First-principles data

| formula | symmetry | case | experiment | functional | remark | result |
|---|---|---|---|---|---|---|
| O4 Ru1 W1 | Cmmm, #65 | - | - | PET-OMAD-S (machine-learned potential) | - | atomic volume 11 A^3/atom |
| trigonal Te | P3₂21, #154 | substitutional Bi dopant (BiTe), 1 in 27 | - | PBE+D3(BJ) | - | lattice parameter a 4.354 Å; lattice parameter c 5.895 Å; mean dopant-site bond length (CN = 2) 3.009 Å; volumetric strain based on volume per atom -0.147 % |
| LaCu2In | - | (110) film, about 7 Å thick, with Pd for the outermost In | - | r2SCAN | - | workfunction 3.0 eV |
| InAl2P3 | P3m1 | (11-20) surface, 4.0 Å film | - | PBE | - | computed direct gap Eg,dir 2.236 eV |
| LaY2N3 | P-3m1 | C substituting for N (next to 3 La and 3 Y), 1 in 12 | - | WC | doubtful: it includes the strain energy of another functional's geometry | energy of substitution 4.5 eV |
| Ge1 O12 Si4 Sn1 | C2, #5 | - | - | PBEsol | - | electron effective mass m* 0.74 m0 |
| O1 Sr1 | - | (001) surface slab, about 13 Å thick, with Mn for the outermost Sr | - | PBEsol | - | nearest-neighbor distance averaged over all atoms 2.268 Å; vertical distance between the top and bottom atoms 9.811 Å; dNN between a substituted site and the rest of the film 2.083 Å |
| Ba1 Si2 | P6/mmm, #191 | - | volume 26.87 Å³/atom (diffraction) | PET-MAD-S 1.6 (machine-learned potential) | - | atomic volume 25 A^3/atom |
| (0001)-oriented hexagonal CuS surface | - | 21.6 Å film | - | PBE | - | workfunction 3.8 eV |
| Cd5Se2Te3 | Cm | neutral Te vacancy (site 2 of 3), 30-atom cell | undoped CdSe0.4Te0.6 (alloy): band gap 1.32 eV (minimum of gap versus composition) | HSE06@PBE | - | computed largest gap near EF 1.525 eV; computed E_gap (HOMO-LUMO) 1.525 eV |
| (110)-oriented Ga2 In1 P3 surface | Cmc2₁, #36 | 11.7 Å film | - | PET-OMAD-S (machine-learned potential) | - | γ_surf 0.7 J m⁻² |
| K2TiF6 | P-3m1 | (10-10) surface, 5.0 Å film | - | PBE | - | nearest-neighbor distance averaged over all atoms 2.087 Å; slab thickness between the outermost nuclei 3.098 Å; shortest nearest-neighbor distance 1.881 Å |